Crystal & Symmetry & Theory & Result & experimental value \\
\hline
CrSb$_{5}$Zr$_{10}$ & I422, #97 & DFT-r2SCAN & largest on-site spin moment (sphere-integrated) 3.09 μ_B & - \\
IrO$_{4}$Pt & P2/m, #10 & DFT-r2SCAN & largest on-site spin moment (sphere-integrated) 0.36 μ_B & - \\
Mn3Au5 & C2/m & DFT-r2SCAN & largest on-site spin moment (sphere-integrated) 4.28 μ_B & - \\
Ce$_{2}$Cs$_{2}$Se$_{6}$U & C2/m, #12 & r²SCAN+rVV10 & largest on-site spin moment (sphere-integrated) 2.00 μ_B & - \\
Au$_{4}$ScV & P4/mmm, #123 & DFT-r2SCAN & largest on-site spin moment (sphere-integrated) 2.25 μ_B & - \\
FeGaPt$_{14}$ & Amm2, #38 & DFT-r2SCAN & largest on-site spin moment (sphere-integrated) 3.51 μ_B & - \\
FeLi$_{3}$O$_{5}$Rh & P-1, #2 & r²SCAN+U & largest on-site spin moment (sphere-integrated) 3.92 μ_B & - \\
FeRhScZr & P4mm, #99 & DFT-r2SCAN & largest on-site spin moment (sphere-integrated) 1.24 μ_B & - \\
C$_{12}$Gd$_{8}$Rh$_{5}$ & C2/m, #12 & DFT-r2SCAN & largest on-site spin moment (sphere-integrated) 6.98 μ_B & - \\
Sn$_{3}$Ti$_{5}$Zr & P6$_{3}$/mcm, #193 & DFT-r2SCAN & largest on-site spin moment (sphere-integrated) 0.71 μ_B & - \\
KSe$_{8}$Ti$_{5}$ & C2/m, #12 & DFT-r2SCAN & largest on-site spin moment (sphere-integrated) 0.73 μ_B & - \\
Cr$_{2}$Si$_{6}$Ta & C222, #21 & DFT-r2SCAN & largest on-site spin moment (sphere-integrated) 0.69 μ_B & - \\
YMo2Fe2 & I4/mmm & DFT-r2SCAN & largest on-site spin moment (sphere-integrated) 1.20 μ_B & - \\
orthoferrite YbFeO3 & Pnma & r²SCAN+U & largest on-site spin moment (sphere-integrated) 3.92 μ_B; average spin splitting within 1 eV below the valence band maximum 0.012 eV; mean spin splitting ⟨ΔE$_{s}$⟩ of the empty bands (lowest 1 eV) 0.001 eV; energy by which the best altermagnetic configuration is favored over the best non-altermagnetic one 0.2 meV per magnetic atom & - \\
Ba$_{2}$CuF$_{6}$ & I4/mmm, #139 & DFT-r2SCAN & largest on-site spin moment (sphere-integrated) 0.74 μ_B & - \\
CaSr$_{3}$ & C2/m, #12 & DFT-r2SCAN & largest on-site spin moment (sphere-integrated) 0.11 μ_B & - \\
Ge$_{6}$Mn$_{6}$Yb & Amm2, #38 & DFT-r2SCAN & largest on-site spin moment (sphere-integrated) 3.34 μ_B & Ge6Mn6Yb (P6/mmm): ordered moment = 1.78 μB (for Mn, 300 K, neutron powder diffraction) \\
InRh$_{3}$V$_{2}$ & P4/mmm, #123 & DFT-r2SCAN & largest on-site spin moment (sphere-integrated) 1.07 μ_B & - \\
O$_{6}$ScTiV$_{2}$ & R3, #146 & r²SCAN+U & largest on-site spin moment (sphere-integrated) 1.98 μ_B & - \\
Ca$_{2}$Cu$_{2}$GaLaO$_{7}$ & Ima2, #46 & r²SCAN+U & largest on-site spin moment (sphere-integrated) 0.60 μ_B; average spin splitting within 1 eV below the valence band maximum 0.011 eV; mean spin splitting ⟨ΔE$_{s}$⟩ of the empty bands (lowest 1 eV) 0.011 eV; energy by which the best altermagnetic configuration is favored over the best non-altermagnetic one 0.0 meV per magnetic atom & - \\
Y4FeSb & C2/c & DFT-r2SCAN & largest on-site spin moment (sphere-integrated) 2.54 μ_B & - \\
BaClMnO$_{2}$ & Cmcm, #63 & r²SCAN+U & largest on-site spin moment (sphere-integrated) 3.22 μ_B & - \\
Ba$_{2}$MnO$_{7}$Si$_{2}$ & C2/c, #15 & r²SCAN+U & largest on-site spin moment (sphere-integrated) 4.05 μ_B & Ba2MnO7Si2 (P-421m): ordered moment = 4.1 μB (powder, for Mn, neutron diffraction at 0.53 TN) \\
GdNaTe$_{4}$ & P4/nbm, #125 & r²SCAN+rVV10 & largest on-site spin moment (sphere-integrated) 7.07 μ_B & - \\